DFT results

fergusonite LuNbO4 (C2/c) by DD-r²SCANH with spin-orbit coupling => computed band gap 6.07 eV
AgCd$_{2}$GaS$_{4}$ (Pmn2$_{1}$) by DD-RSH-CAM with spin-orbit coupling => computed excess of the least direct gap over the band gap by DD-RSH-CAM 0.00 eV
Mg$_{5}$Fe$_{2}$H$_{12}$ (Cm) by DFT (r2SCAN) => formation energy -0.24 eV/atom
NaOsO$_{3}$ (R-3) by r²SCAN+rVV10 => density 7.05 g/cm³, cohesive energy 5.08 eV/atom
lithium aluminium hydride (P3$_{1}$21) by DFT (r2SCAN) => electronic permittivity by r2SCAN 2.52
ZnVO$_{3}$ (Cmcm) by DFT (r2SCAN) (remark: the magnetic order is undecided) => net magnetic moment 0.20 μB/atom
CrIBr$_{2}$ (P-1) by r²SCAN+rVV10 => net magnetic moment 0.75 μB/atom
Li$_{5}$Ta$_{2}$S$_{7}$ (Cm), spin-paired calculation by DFT (r2SCAN) => volume 18.1 Å³/atom
CuInGeS$_{4}$ (I-4) by r²SCAN+rVV10 => volume 21.9 Å³/atom
CsYHgS3 (Cmcm) by r²SCAN+rVV10 => net magnetic moment 0.00 μB/atom
Co$_{5}$(PO$_{4}$)$_{3}$ (P1) by DFT (r2SCAN) => volume 13.6 Å³/atom
CeHfNi$_{8}$B$_{2}$ (P6/mmm) by DFT (r2SCAN) => volume 11.8 Å³/atom
RhCd (Pm-3m) by DFT (r2SCAN) => formation energy -0.11 eV/atom
LaLuSeS2 (Cmc21) by hybrid DFT (HSE06) => computed band gap 1.38 eV
PtI$_{3}$Cl (P-1) by r²SCAN+rVV10 => formation energy -0.27 eV/atom
Cs$_{2}$NiReO$_{6}$ (P-1) by r²SCAN+U (remark: the magnetic order is undecided) => largest atomic moment 0.85 μB, magnetisation 0.06 T, lead of parallel spins over the best other order 0.0 meV per magnetic atom
TiBC (Cmcm) by a learned potential, which relaxed it where DFT didn't => volume, as a learned potential alone relaxes it 8.97 Å³ per atom, formation energy, as a learned potential alone relaxes it -0.543 eV per atom, energy above rivals, as a learned potential alone relaxes it 285 meV per atom
K$_{4}$Sc$_{5}$S$_{10}$ (C2/m) by DFT (r2SCAN) => share of S p in the states at the Fermi level 93 %
KScV$_{3}$O$_{5}$ (P2/m) by r²SCAN+U => density 4.58 g/cm³, energy above competing phases 34 meV/atom
mercuric telluride (Pnma) by DFT (r2SCAN) => net magnetic moment 0.00 μB/atom
LiBeAs (P6$_{3}$mc) by hybrid DFT (HSE06) => computed band gap 1.95 eV
Mo$_{3}$Se$_{2}$S$_{4}$ (Cmcm) by DFT (r2SCAN) => net magnetic moment 0.00 μB/atom
Lu$_{4}$Ta$_{2}$O$_{11}$ (P2) by DFT (PBE) => volume 13.1 Å³/atom
CoVSe$_{2}$ (P-4m2) by DFT (r2SCAN) => net magnetic moment 0.00 μB/atom
AgSn (P63/mmc) by DFT (r2SCAN) => density 8.14 g/cm³, cohesive energy 2.97 eV/atom, states at Fermi level 0.36 per eV per atom
Mg$_{2}$NiH$_{6}$ (I4/mmm) by DFT (r2SCAN) => net magnetic moment 0.00 μB/atom
Rb$_{2}$LaClF$_{4}$ (P4/mmm) by DFT (r2SCAN) => formation energy -3.54 eV/atom
double perovskite Sr$_{2}$CaMoO$_{6}$ by hybrid DFT (HSE06) => computed band gap 3.79 eV; vs expt.: band gap 2.7 eV (powder, diffuse reflectance)
NaGdGeO$_{4}$ (Pnma) by r²SCAN+rVV10 (remark: the magnetic order is undecided) => net magnetic moment 0.00 μB/atom; vs expt.: saturation moment per atom 1.01 μB (polycrystal, in a saturating field, 0.4 K, saturation magnetisation in fields up to 7 T)
Rb2NaAu3Bi2 (P21/m) by r²SCAN+rVV10 => density 8.22 g/cm³, cohesive energy 2.78 eV/atom
Ca$_{2}$Mn$_{3}$O$_{8}$ (C2/m) by hybrid DFT (HSE06) => narrowing of the HSE06 gap on aligning the spins 0.10 eV, HSE06 gap with parallel spins 3.34 eV
Hf2ZrO6 (P42/nmc) by DD-r²SCANH with spin-orbit coupling => computed band gap 6.79 eV